DFT results

Ti4ReCo (Cmmm) | DFT (PBEsol) | volume per atom 15 Å³ per atom
Ir8Li3ZnGe4 (I4/mmm), on the lattice of Co8Li3ZnGe4 | hybrid DFT (HSE06) | DOS within ~0.4 eV of EF 0.134 states/eV per atom
YAP (YAlO3), +1% biaxial strain in (001), no Poisson relaxation | SCAN | computed smallest valence-to-conduction band gap at the same k-point 6.377 eV
orthorhombic Sr4AuZn3 (Pmm2, #25), -2% (001) biaxial strain | AM05 | DOS within ~0.2 eV of EF 0.754 states/eV per atom
delafossite CuAlO2 (R-3m, #166) | PET-OMAD-S+D3(BJ) (machine-learned potential) | volume per atom 10 Å³ per atom; vs measured: volume 10.04 Å³/atom (diffraction)
monoclinic Mo2PtS6 (C2/m, #12), at a pressure of 6 GPa | rVV10 | volume per atom 18 Å³ per atom
Fe5Ir (P4/mmm) | OFR2 | DOS within ~0.2 eV of EF 0.950 states/eV per atom | spin polarization P close to the Fermi level 18.97 % | highest spin moment of any atom 2.657 μ_B
triclinic C8H6CrSe4 (P-1, #2) | hybrid DFT (HSE06) | conduction-band effective mass 1.40 m_0